Crystal	Symmetry	Case	Functional	Cell volume per atom [Å³ per atom]	expt.
orthorhombic intermetallic Ti6Cd2Cu	No. 69	-	PBEsol	16.7	-
orthorhombic Ba2MgP2 (barium magnesium phosphide)	No. 36	-	r2SCAN	30.6	-
InGaBi2	P3m1	-	PET-MAD-S 1.6 (machine-learned potential)	35.2	-
monoclinic Y4S4TeSe	No. 12	-	LDA	26.9	-
KAgZn3SO3	Cm	-	PBEsol	15.8	-
YCuMo2O8	P-1	-	PBEsol	12.6	YCuMo2O8 (Pbca): volume = 14.91 Å³/atom (diffraction)
trigonal intermetallic Ca3Au2	No. 164	-	r2SCAN+SOC	27.5	-
tetragonal intermetallic LaScPt2Zn	No. 119	-1.5% isotropic strain within the (001) plane	r2SCAN+SOC	20.5	-
orthorhombic Al3NPAs	No. 44	at 7.5 GPa	LDA	15.7	-
tetragonal Zr2N2S	No. 139	-	WC	20.4	Zr2N2S (P-3m1): volume = 14.43 Å³/atom (diffraction)
ZrTi2S3Se3	P3m1	-	HSE06+D3(BJ)	20.1	-
orthorhombic Ti3N2O3	No. 63	-	PET-OMAD-S (machine-learned potential)	11.3	-
defect chalcopyrite CdIn2Te4	I-4	at 1 GPa	r2SCAN	35.1	CdIn2Te4 (I-4) at ambient pressure: volume = 34.10 Å³/atom (diffraction)
monoclinic BaGeAs2O8	No. 12	+0.5% isotropic strain within the (001) plane	PBEsol	14.0	-
hexagonal SrCuAs (strontium copper arsenide)	No. 194	-	PBEsol+D3(BJ)	20.7	-
orthorhombic B4PAs2Sb	No. 25	-	GFN1-xTB (tight binding)	13.6	-